DFT results

zinc blende HgS by r2SCAN → volume 26 Å³/atom; vs experiment: volume = 25.05 Å³/atom (diffraction)